Computed values

formula & symmetry & system & observed & method & average volume per atom [A^3/atom] \\
\hline
SSc4 & R-3m & at a pressure of 0.5 GPa & - & r2SCAN meta-GGA & 23 \\
HfTe2 & I4/mmm & - & - & rVV10 & 27 \\
Al4AsSb3 & P-43m & - & - & revTPSS & 28 \\
Au2HfCl2Br4 & C2/m & - & - & r2SCAN meta-GGA & 34 \\
CsRbTe2 & Pmc2_1 & under biaxial strain of -2% in the (001) plane & - & HSE06 hybrid DFT & 43 \\
Ge5Sn3 & I-42m & - & - & vdW-DF3-opt2 & 22 \\
C4Cr2SiTi & P3m1 & - & - & HSE06 hybrid DFT & 11 \\
MoNV & P4/nmm & - & - & PET-MAD-S 1.6 (machine-learned potential) & 11 \\
Cd3HgS2Te2 & P3m1 & - & - & HSE12s & 30 \\
IrPtW2 & Amm2 & - & - & r2SCAN+SOC & 15 \\
InSb & Cmc2_1 & - & InSb (F-43m): volume = 33.85 Å³/atom (diffraction) & r2SCAN meta-GGA & 35 \\
CTi2 & P-3m1 & - & - & r2SCAN+SOC & 13 \\